DFT results

lithium aluminum disulfide (LiAlS2) [I-42d, #122] | PET-OMAD-S (machine-learned potential) (remark: without LO-TO splitting) | maximum zone-center phonon frequency (no LO-TO splitting): 430 cm^-1
Al3PAs2 [I-4m2, #119] | PET-MAD-S 1.6 (machine-learned potential) | G_H: 42.23 GPa | Young's modulus (Voigt–Reuss–Hill average): 105.7 GPa | C11: 135.9 GPa | C12: 24.91 GPa | C13: 52.02 GPa | C33: 108.6 GPa
Sn2AuNi5 [Amm2, #38] | MS-PBEl (remark: doubtful: it includes the strain energy of another functional's geometry) | formation energy from the elements: -0.13 eV atom⁻¹
Zn2CdS2Se [Imm2, #44] | r2SCAN | ε_s: 9.3
ZnBeS2 [P-4m2, #115], +1.5% biaxial strain parallel to (001) | PBE0 | calculated minimum direct band gap: 4.894 eV
Al5PtCo4 [P4/mmm, #123] | r2SCAN-L | mean atomic volume: 12.0 Å³ per atom
ordered AlAs0.8Sb0.2 [I-4, #82] | PET-OMat-S (machine-learned potential) | formation energy from the elements: -0.40 eV atom⁻¹
Cu4CoTa [F-43m, #216] | PBEsol | bulk modulus: 209 GPa
CuSrP [F-43m, #216] | AM05 (remark: doubtful: the gap is so narrow that the bands may be inverted) | harmonic mean of the directional hole effective masses: 0.208 m_e
Sr2Sb2O2S3 [C2/m], -1.2% biaxial strain in the (001) plane | PBEsol | mean atomic volume: 20.9 Å³ per atom
Ga2IClBr4 [P1] | rVV10 (remark: without LO-TO splitting) | maximum zone-center phonon frequency (no LO-TO splitting): 239 cm^-1
In3AlAsSb3 [Pmm2, #25] | r2SCAN+D4 | mean atomic volume: 31.4 Å³ per atom
Pb3Lu6O2 [I4/mmm, #139] | MACE-MPA-0 (machine-learned potential) | bulk modulus: 58 GPa
LaGa2Cu3O6 [C2/m] | r2SCAN | electron effective mass m*: 0.54 m_e
LaTiSi3 [P63/mmc] | PBEsol | G_H: 78.94 GPa | Young's modulus (Voigt–Reuss–Hill average): 190.8 GPa | C11: 233.7 GPa | C12: 75.31 GPa | C13: 45.29 GPa | C33: 193.2 GPa
beta-digallium triselenide [Cc, #9], +1.6% biaxial strain parallel to (001) | HSE06 | calculated minimum direct band gap: 2.057 eV | strain energy per atom: 2.775 meV/atom | avg. in-plane stress (+ = tension): 1.048 GPa [measured: unstrained Ga2Se3 (β, Cc): band gap = 1.98 eV (300 K, electrical)]
ZrAu3NaTe4 [P-43m, #215] | MS1 | formation energy from the elements: -0.56 eV atom⁻¹
CdMg5O6 [P-3m1, #164], in the Mg5ZnO6 lattice | DD-r2SCANH | calculated minimum direct band gap: 6.100 eV
SnHf2S4Te2 [Cm, #8] | vdW-DF-C09 (remark: doubtful: it includes the strain energy of another functional's geometry) | formation energy from the elements: -1.09 eV atom⁻¹
SnNaAs [P3m1, #156] | LDA (remark: doubtful: the gap is so narrow that the bands may be inverted) | harmonic mean of the directional hole effective masses: 0.390 m_e
VNbZr2N4 [Pmm2, #25] | HSE06 | formation energy from the elements: -1.39 eV atom⁻¹
NbTa4VC6 [P3m1, #156] | rSCAN | N(E) within ~0.4 eV of E_F: 0.352 states/eV per atom
CdNaRbO2 [C2/m, #12] | AM05 (remark: doubtful) | harmonic mean of the directional hole effective masses: 2.490 m_e
Ti5Ni3 [P4/mmm] | PBEsol (remark: without LO-TO splitting) | maximum zone-center phonon frequency (no LO-TO splitting): 303 cm^-1
Ga7AlN5As3 [P3m1] | SevenNet-0 (machine-learned potential) | G_H: 21.83 GPa | Young's modulus (Voigt–Reuss–Hill average): 59.13 GPa | C11: 86.73 GPa | C12: 55.16 GPa | C13: 51.53 GPa | C33: 126.0 GPa
LiNaCs2S2 [P-4m2, #115] | DD-PBE0 | calculated electronic band gap: 4.31 eV
GaZnTiZr [I-4m2, #119] | r2SCAN | room-temperature resistivity: 40.4 μΩ·cm
HfAuZn4 [P6/mmm] | PBEsol (remark: without LO-TO splitting) | maximum zone-center phonon frequency (no LO-TO splitting): 227 cm^-1
Pt3Ca2Sb [R-3m, #166] | HSE06 | N(E) within ~0.2 eV of E_F: 0.379 states/eV per atom
Ti6Ga2O [P-3m1] | N12 (remark: without LO-TO splitting) | maximum zone-center phonon frequency (no LO-TO splitting): 507 cm^-1
magnesium sulphate (MgSO4) [I-4, #82], [001] axis strained uniaxially by -0.5% | r2SCAN (remark: without LO-TO splitting) | maximum zone-center phonon frequency (no LO-TO splitting): 1126 cm^-1 [measured: unstrained MgSO4 (Pnma): highest zone-centre phonon = 1256 cm⁻¹ (powder, Raman spectroscopy)]
AgSnBi [F-43m] | TM | formation energy from the elements: 0.04 eV atom⁻¹